Simulation summary

[HSE06] LiAl₅S₈ (space group F-43m, #216): computed least direct gap = 3.15 eV
[HSE06] γ-cobalt(II) orthosilicate: formation energy = -2.08 eV/atom; vs expt.: Co2SiO4 (Pnma): formation enthalpy = -353 kcal/mol (single crystal, 298 K)
[HSE06] K2Mg3SiP4 (space group C222): computed least direct gap = 2.45 eV
[r2SCAN+rVV10] PdSbO₄ (space group I4₁md, #109): volume = 11.5 Å³/atom
[r²SCAN] Na₂Mg(CO₃)₂ (space group R-3, #148): volume = 10.4 Å³/atom; vs expt.: volume = 10.52 Å³/atom (diffraction)
[r²SCAN] perovskite potassium magnesium trifluoride (space group Pm-3m, #221), (310) face: surface energy = 0.80 J/m2
[r2SCAN+rVV10] CuBS2 (space group I-42d): formation energy = -0.46 eV/atom
[r²SCAN] murdochite-type Ni6MnO8 (space group Fm-3m), (111) surface: surface energy = 1.97 J/m2
[r²SCAN] Ti5Ga2C3 (space group R-3m), (01-15) surface: surface energy = 2.20 J/m2
[r2SCAN+rVV10] C₄N₄Te (space group P2₁2₁2₁, #19): net magnetic moment = 0.00 μB/atom
[HSE06] alpha-cristobalite silicon dioxide (space group P4₁2₁2, #92): computed least direct gap = 7.51 eV; vs expt.: SiO2 (P42/mnm): optical gap = 8.75 eV (single crystal, 290 K, optical absorption threshold)
[r²SCAN] Ni₂GeP (space group Pbcm, #57), (210) face, no spin: work function = 5.00 eV
[r²SCAN] YNiSn (space group P-62m, #189): volume = 19.9 Å³/atom; vs expt.: YNiSn (Pnma): volume = 20.30 Å³/atom (diffraction)
[r2SCAN+rVV10] AgCdInS₃ (space group Cm, #8), (010) face: surface energy = 0.53 J/m2
[PBEsol+DMFT at 300 K with a fixed double counting, paramagnetic] FeSiB (space group C2/m, #12), double counting: fixed, bands: pbesol, kelvin: 300: paramagnet's gap by DMFT = 0.0 eV, mass enhancement by DMFT = 2.33, electronic heat capacity coefficient γ by DMFT, per formula unit = 15.6 mJ/(mol K²), paramagnet's largest lasting local moment along one axis by DMFT = 0.40 μB, largest instantaneous local moment along one axis by DMFT = 1.70 μB
[r2SCAN+rVV10] YAlS₃ (space group Ama2, #40), (010) face: ionization energy = 7.20 eV